| Formula | Symmetry | System | Functional | Remark | Result | measured |
|---|---|---|---|---|---|---|
| TlNi2Li | P63/mmc | - | PBEsol | - | enthalpy of formation 0.05 eV per atom | - |
| NaNbO3 | R3c | - | MACE-MPA-0 (machine-learned potential) | - | lowest zone-centre optic mode frequency (negative when imaginary) 99.60 cm-1 | - |
| SbCrO3 | P4mm | under 6 GPa | r2SCAN | - | largest single-site spin moment (m_max) 2.737 μB | - |
| Ni2Zn2Nb2O9 | P-3c1 | - | PBE+U | - | total magnetic moment per atom 0.00 μB/atom | - |
| brannerite-type CdV2O6 | C2/m | +1% biaxial strain in the (010) plane | PBEsol | - | directionally averaged hole effective mass (harmonic mean) 1.127 m₀; E(ε) − E(0) 0.785 meV/atom; mean in-plane stress σ_∥ (positive = tensile) 1.214 GPa | - |
| MgZn2O3 | Cm | - | LDA | - | shortest O–neighbor distance in the first coordination shell 1.939 Å; longest O–X distance (X = first-shell neighbor) 1.966 Å | - |
| LiHgC12 | P6/mmm | - | RPBE | doubtful: it relaxed to a cell whose proportions differ from the given one's by over 8% | density of states within about 0.4 eV of the Fermi energy 0.135 states/eV per atom | - |
| CoK3Cs3O4 | P63mc | - | r2SCAN | - | largest single-site spin moment (m_max) 2.540 μB | - |
| 27R-SiC | R3m | +2.4% uniaxial strain along [1-100] | PBEsol | - | a-axis length 3.130 Å; unit-cell parameter c 67.85 Å; ρ 3.169 g/cm^3; average nearest-neighbor distance ⟨d_NN⟩ 1.891 Å; shortest Si–neighbor distance in the first coordination shell 1.890 Å; longest Si–X distance (X = first-shell neighbor) 1.912 Å | unstrained SiC (27R, R3m): a = 3.073, c = 67.86 Å, density 3.21 g/cm³ |
| Heusler Ru2MnSi | - | +1.5% isotropic strain within the (001) plane | r2SCAN | - | total magnetic moment per atom 0.77 μB/atom | - |
| GeSi3 | Pmn21 | - | PBE | without LO-TO splitting | ω_max(Γ) 489 cm-1 | Si0.75Ge0.25 (diamond-type random alloy, Fd-3m): highest zone-centre phonon 502 cm⁻¹ (film, 300 K, Raman scattering) |
| RuO2 | Pa-3 | under 6 GPa | HSEsol | - | calculated E_gap 0.00 eV | RuO2 (P42/mnm) at ambient pressure: band gap 0 eV (a metal, no gap) |
| Al2AsSb | P-4m2 | - | r2SCAN | - | directionally averaged hole effective mass (harmonic mean) 0.223 m₀ | - |
| Cd4SeTe3 | P3m1 | - | PBE | - | calculated E_gap 0.43 eV | - |
| Mo4TaSc | F-43m | - | PET-OMat-S (machine-learned potential) | - | enthalpy of formation -0.02 eV per atom | - |
| cubic MoC | Fm-3m | - | PBEsol | - | density of states within about 0.2 eV of the Fermi energy 0.621 states/eV per atom; mean Fermi speed 5.977 10⁵ m/s | - |
| CdK2SiSe4 | I-4 | uniaxial [110] strain of +1.5% | LAK | - | calculated E_gap 2.64 eV | - |
| Be2Si | Fm-3m | - | LDA | - | average volume per atom 11.8 Å³/atom | - |
| La2CoGeO6 | P4/mmm | - | PW91+U | - | density of states within about 0.2 eV of the Fermi energy 0.010 states/eV per atom; largest single-site spin moment (m_max) 2.739 μB | - |
| Sn2SrPbO6 | P4mm | - | HSE06@PBE | - | calculated E_gap 2.65 eV | - |
| Al3CuCo2 | C2/m | -3.6% isotropic strain within the (001) plane | r2SCAN | - | calculated E_gap 0.00 eV | - |
| TiSiC2 | Cm | - | MACE-MPA-0 (machine-learned potential) | - | average volume per atom 11.7 Å³/atom | - |
| GeSi7 | C2/m | +1.5% biaxial strain in the (010) plane, other dimensions held | MACE-MPA-0 (machine-learned potential) | - | E(ε) − E(0) 5.826 meV/atom; mean in-plane stress σ_∥ (positive = tensile) 2.880 GPa | - |
| Sn3Ga3V10 | P-62m | - | PBE | - | average volume per atom 15.8 Å³/atom | - |